DFT results

DSH gives the point defect P_C in TiSiC2 in P-4m2 (doped with 12.5% phosphorus) a computed largest energy gap near the Fermi level of 0.323 eV, a computed energy gap between occupied and unoccupied states of 0.264 eV, a total magnetization of the cell of 1 Bohr magnetons and a largest local magnetic moment (spin contribution) of 0.160 Bohr magnetons.
r2SCAN+rVV10 predicts that WSTe in P1 has a computed largest energy gap near the Fermi level of 0.581 eV and a computed energy gap between occupied and unoccupied states of 0.581 eV.
HSE06+D3(BJ) predicts that the point defect Ga_Se (site 1 of 2) in selenium disulfide in P1 (1/12 substitution) (remark: doubtful) has a computed largest energy gap near the Fermi level of 0.977 eV.
DD-RSH-CAM predicts that the point defect Er_W in wolframite-type magnesium tungsten oxide in P2/c (1/4 substitution) (remark: doubtful) has a computed largest energy gap near the Fermi level of 1.649 eV. Experiment gives MgWO4 (P2/c) an optical gap of 4.17 eV (at an unstated temperature, by ultraviolet–visible spectroscopy, on a sample made by solid-state reaction).
hybrid DFT (HSE06) predicts that the neutral point defect Al_P in In2Al2PSb3 in Pm (32-atom simulation cell) has a computed largest energy gap near the Fermi level of 0.460 eV and a computed energy gap between occupied and unoccupied states of 0.000 eV.
DFT (r2SCAN) predicts that the neutral point defect V_O (site 4 of 5) in Cs2Al2P2O9 in P-1 (45-atom simulation cell) has a computed largest energy gap near the Fermi level of 4.548 eV and a computed energy gap between occupied and unoccupied states of 4.548 eV.
DD-RSH-CAM predicts that Rb2H2SeO2Cl4 in Cmc21 has a computed largest energy gap near the Fermi level of 5.244 eV and a computed energy gap between occupied and unoccupied states of 5.244 eV.
r2SCAN+D3(BJ) predicts that chalcopyrite cadmium silicon arsenide has a computed largest energy gap near the Fermi level of 1.199 eV and a computed energy gap between occupied and unoccupied states of 1.199 eV. When it is measured, the band gap is 1.6 eV.
AM05 predicts that the point defect Bi_Te (6-fold site) in La2Te3MoO12 in Pnma (1/12 substitution) has a computed largest energy gap near the Fermi level of 3.042 eV and a computed energy gap between occupied and unoccupied states of 0.319 eV.
hybrid DFT (HSE06) predicts that Nb substituting for Pb in alpha-PbO in P4/nmm (1 in 16) has a computed largest energy gap near the Fermi level of 1.414 eV and a computed energy gap between occupied and unoccupied states of 0.000 eV. Experimentally, undoped PbO (tetragonal alpha-PbO (litharge), P4/nmm) has a band gap of 1.8 eV (single crystal, reflectivity).
DFT (LDA) gives a neutral In-on-Sc antisite (site 2 of 2) in Sc2InN3 in C2/c (36-atom cell) a computed largest energy gap near the Fermi level of 1.456 eV and a computed energy gap between occupied and unoccupied states of 1.456 eV.
hybrid DFT (HSE06) gives a neutral Al-on-Y antisite in YInAlN3 in P21 (36-atom cell) a computed largest energy gap near the Fermi level of 2.918 eV and a computed energy gap between occupied and unoccupied states of 2.918 eV.
vdW-DF-cx gives monocalcium aluminate in P21/m a computed largest energy gap near the Fermi level of 5.132 eV and a computed energy gap between occupied and unoccupied states of 5.132 eV.
HISS gives the neutral point defect V_O (site 3 of 8) in Cd3ZnSn2O8 in Pm (28-atom simulation cell) (remark: doubtful) a computed largest energy gap near the Fermi level of 1.346 eV.
hybrid DFT (HSE06) predicts that SnSiO3 in R-3 has a computed largest energy gap near the Fermi level of 3.095 eV and a computed energy gap between occupied and unoccupied states of 3.095 eV.
SCAN+rVV10 gives Ga3AlSeTe5 in Cm a computed largest energy gap near the Fermi level of 0.686 eV and a computed energy gap between occupied and unoccupied states of 0.686 eV.
GW (G0W0 from HSE06) predicts that the point defect P_O (site 2 of 2) in monoclinic lanthanum niobate (1/16 substitution) (remark: doubtful) has a computed largest energy gap near the Fermi level of 2.112 eV. As measured, LaNbO4 (C2/c) has an optical gap of 4.35 eV (from a fit that allows for excitons, at an unstated temperature, by diffuse reflectance, on a powder).
CAM-B3LYP predicts that the neutral point defect V_Se (7-fold site) in Na6CoSe4 in P63mc (44-atom simulation cell) (remark: doubtful) has a computed largest energy gap near the Fermi level of 2.085 eV and a total magnetization of the cell of 10 Bohr magnetons.
hybrid DFT (HSE06) gives gallium niobate in P2/c a computed largest energy gap near the Fermi level of 4.752 eV and a computed energy gap between occupied and unoccupied states of 4.752 eV.
r2SCAN+rVV10 predicts that CaNi4O8 in R-3m has a computed largest energy gap near the Fermi level of 0.384 eV and a computed energy gap between occupied and unoccupied states of 0.104 eV.
DD-r2SCANH predicts that the point defect As_Ge in stannite CZGS (1/5 substitution) (remark: doubtful) has a computed largest energy gap near the Fermi level of 0.789 eV. Experiment gives undoped Cu2ZnGeS4 (stannite, I-42m) a band gap of 2.25 eV (300 K, direct).
TPSS predicts that CdZnSSe in P-4m2 has a computed largest energy gap near the Fermi level of 1.205 eV and a computed energy gap between occupied and unoccupied states of 1.205 eV. Measurements on Cd0.5Zn0.5S0.5Se0.5 (wurtzite, P63mc) find a band gap of 2.45 eV (film, 300 K, optical transmission).
DFT-PBEsol gives a neutral Na-on-Li antisite in Na3LiWO5 in P-1 (40-atom cell) a computed largest energy gap near the Fermi level of 3.546 eV and a computed energy gap between occupied and unoccupied states of 3.546 eV.
hybrid DFT (HSE06) gives CaMgTi2O6 in R3 a computed largest energy gap near the Fermi level of 5.331 eV and a computed energy gap between occupied and unoccupied states of 5.331 eV.
evGW@r2SCAN predicts that beta-lanthanum disulfide has a computed largest energy gap near the Fermi level of 1.622 eV and a computed energy gap between occupied and unoccupied states of 1.622 eV.
hybrid DFT (HSE06) gives a neutral S-on-Se antisite (site 3 of 4) in Sn2PtS2Se4 in P3m1 (63-atom cell) a computed largest energy gap near the Fermi level of 0.809 eV and a computed energy gap between occupied and unoccupied states of 0.809 eV.
HSE03 predicts that the point defect H_O (site 1 of 4) in GeTi3O8 in P2/m (doped with 6.25% hydrogen) has a computed largest energy gap near the Fermi level of 2.215 eV and a computed energy gap between occupied and unoccupied states of 0.000 eV.
hybrid DFT (HSE06) gives the point defect P_S in Mg2CuGaS4 in I-42m (1/16 substitution) a computed largest energy gap near the Fermi level of 1.530 eV, a computed energy gap between occupied and unoccupied states of 0.879 eV, a total magnetization of the cell of 1 Bohr magnetons and a largest local magnetic moment (spin contribution) of 0.320 Bohr magnetons.
hybrid DFT (HSE06) predicts that a neutral Li interstitial in CsLaPbF6 in P3 (27-atom cell) (remark: doubtful: a hybrid seldom loses a moment, so this one has probably kept a false state from its start) has a computed largest energy gap near the Fermi level of 4.795 eV, a computed energy gap between occupied and unoccupied states of 0.000 eV, a total magnetization of the cell of 0.000 Bohr magnetons and a largest local magnetic moment (spin contribution) of 0.000 Bohr magnetons.
hybrid DFT (HSE06) gives Si substituting for Ge in MgLa2GeO6 in R-3 (1 in 4) a computed largest energy gap near the Fermi level of 5.979 eV and a computed energy gap between occupied and unoccupied states of 5.979 eV.
HSE12s gives Sn3Ge3Si2 in Pmm2 a computed largest energy gap near the Fermi level of 0.233 eV and a computed energy gap between occupied and unoccupied states of 0.233 eV.
DD-r2SCANH gives the point defect Nb_Sn in chalcopyrite zinc tin phosphide in I-42d (1/8 substitution) (remark: doubtful) a computed largest energy gap near the Fermi level of 0.481 eV. Experiment gives undoped ZnSnP2 (I-42d) a band gap of 1.66 eV.